Simulation summary

crystal & space group & case & expt. & method & average volume per atom [Å3/atom] \\
\hline
AgCuZn$_2$ & I4/mmm, No. 139 & - & - & r2SCAN+D3(BJ)-ATM & 13.9 \\
IrCu & P4/nmm & - & - & PET-OMAD-S (machine-learned potential) & 12.9 \\
Sn$_2$Pb$_3$Si$_3$ & Cmm2, No. 35 & - & - & LDA & 28.7 \\
Y$_2$ZrScSn$_4$ & Cm, No. 8 & - & - & r2SCAN+SOC & 25.4 \\
3C-SiC & F-43m & +0.5% biaxial strain in the (111) plane & unstrained SiC (F-43m): volume = 10.35 Å³/atom (diffraction) & EDIP (force field) & 10.5 \\
GaAlBiSb & Cc & - & - & PET-MAD-S 1.6 (machine-learned potential) & 30.7 \\
Ga$_2$AlAs$_3$ & I$\bar{4}$m2, No. 119 & pressurized to 0.5 GPa & - & GFN1-xTB (tight binding) & 23.0 \\
HfGe$_2$ & Cmcm, No. 63 & - & volume = 18.03 Å³/atom (diffraction) & HISS & 17.6 \\
CsH$_2$N & Cm, No. 8 & - & - & PBEsol & 18.1 \\
BeAgAuSiS4 & I-4 & - & - & PET-OMat-S (machine-learned potential) & 19.3 \\
Heusler LiRh$_2$Si & - & - & - & HISS & 11.6 \\
stannite Cu$_2$CdSiTe$_4$ & I$\bar{4}$2m, No. 121 & +1% biaxial strain parallel to (110) & - & HISS+SOC & 28.3 \\
LuScS$_2$Br$_2$ & Pmm2, No. 25 & - & - & SCAN+rVV10 & 26.5 \\
CoGeSi & F$\bar{4}$3m, No. 216 & - & - & MACE-MPA-0 (machine-learned potential) & 14.0 \\
CsFeF6 & R-3m & - & - & HSE06 & 18.3 \\
Ru$_7$Rh & Fm$\bar{3}$m, No. 225 & - & - & r2SCAN & 13.6 \\
In$_2$B$_3$As$_3$Sb$_2$ & Imm2, No. 44 & pressurized to 16 GPa & - & LDA & 17.4 \\
Ba$_2$BiNbO$_6$ & C2/m, No. 12 & - & - & HSE06 & 15.6 \\
GeC & Imm2, No. 44 & - & - & HSE06 & 12.1 \\
RuPt & P4/mmm & - & - & MACE-MPA-0 (machine-learned potential) & 14.6 \\
HfMo2N & P4/nmm & - & - & PET-OMat-S (machine-learned potential) & 13.9 \\
Nb$_2$CrZn & P4/mmm, No. 123 & - & - & r2SCAN & 15.4 \\
LuRuSn & P4/nmm, No. 129 & - & - & LAK & 22.8 \\
Pb$_2$MgS$_3$ & P$\bar{3}$m1, No. 164 & - & - & rev-vdW-DF2 & 23.4 \\
Hf$_2$GaP & Cmcm, No. 63 & - & - & BEEF-vdW & 18.4 \\
TaVCSe$_2$ & P3m1, No. 156 & - & - & r2SCAN+D3(BJ) & 16.0 \\
Cu2GaAlS4 & I-4 & - & - & HSE06 & 18.8 \\
CaAgSeCl & R$\bar{3}$m, No. 166 & +1.5% biaxial strain parallel to (0001) & - & rVV10 & 24.8 \\
Ta$_9$Sn$_2$Pb & C2/m, No. 12 & -3.6% biaxial strain parallel to (100) & - & HSE03+SOC & 18.5 \\
LaCuS$_2$ & P3m1, No. 156 & - & LaCuS2 (P21/c): volume = 20.86 Å³/atom (diffraction) & r2SCAN+D3(BJ) & 22.3 \\
NbRhGe & F$\bar{4}$3m, No. 216 & uniaxial strain ε = +1.5% along [110] & - & r2SCAN & 17.6 \\
VCo3Al2 & P4/mmm & - & - & PET-OMat-S (machine-learned potential) & 11.8 \\